Simulation summary

At the HSE06 level, tetragonal CaB2C2 (I4/mcm, no. 140) shows a volume per atom of 10.6 Å^3/atom.
According to r²SCAN, BiHf23O48 (Imm2) has a volume per atom of 11.2 Å^3/atom.
At the r²SCAN level, LaNi2Zn3 (Pnma) shows a volume per atom of 16.7 Å^3/atom.
According to PBEsol, hexagonal AlTa2B6 (P6/mmm, no. 191) has a volume per atom of 8.9 Å^3/atom.
At the r²SCAN level, tetragonal HgHf (P4/nmm, no. 129) shows a volume per atom of 21.4 Å^3/atom.
At the r²SCAN level, monoclinic MoTaTi (Cm, no. 8) shows a volume per atom of 16.7 Å^3/atom.
At the PBEsol level, monoclinic Na7O6P (Cc, no. 9) shows a volume per atom of 14.0 Å^3/atom.
At the r²SCAN level, TlBa2ReO6 (I4/m) shows a volume per atom of 16.5 Å^3/atom.
According to r²SCAN, Sc2GaAlTe6 (Pmn21) has a volume per atom of 32.8 Å^3/atom.
According to r²SCAN, W2Ni3Si (R-3m) has a volume per atom of 12.0 Å^3/atom.
At the r2SCAN+U level, TiNbO3 (R-3) shows a volume per atom of 11.0 Å^3/atom.
According to r²SCAN, hexagonal Al5Fe2 (P6_3/mmc, no. 194) has a volume per atom of 13.9 Å^3/atom.
At the r²SCAN level, Mn2FeGa3 (P4/mmm) shows a volume per atom of 13.7 Å^3/atom.
According to r²SCAN, trigonal Cu2SiS3 (P3_1, no. 144) has a volume per atom of 17.4 Å^3/atom.
According to r2SCAN+rVV10, KBiO3 (C2/m) (no spin) has a volume per atom of 17.3 Å^3/atom.
According to r²SCAN, rhombohedral RhLuO3 (R-3, no. 148) has a volume per atom of 12.1 Å^3/atom.
At the r²SCAN level, hexagonal YLiGe (P-62m, no. 189) shows a volume per atom of 20.5 Å^3/atom.
According to r²SCAN, BaPd2Sn (Pnma) has a volume per atom of 24.3 Å^3/atom.
At the r2SCAN+rVV10 level, orthorhombic YKGeS3 (Pnma, no. 62) shows a volume per atom of 25.2 Å^3/atom.
Experimentally, TiSi2 (Fddd) has a volume of 14.14 Å³/atom (diffraction). According to r²SCAN, C54 TiSi2 (Fddd, no. 70) has a volume per atom of 14.0 Å^3/atom.
At the r²SCAN level, monoclinic PdMgSm2O6 (P2_1/c, no. 14) shows a volume per atom of 11.8 Å^3/atom.
According to HSE06, BZT (Ta2ZnBa3O9) has a volume per atom of 13.7 Å^3/atom.
At the r²SCAN level, tetragonal GaZnKP2 (I-4m2, no. 119) shows a volume per atom of 22.0 Å^3/atom.
According to r²SCAN, monoclinic Ta2TiHf3ScMgN10 (Cm, no. 8) has a volume per atom of 11.2 Å^3/atom.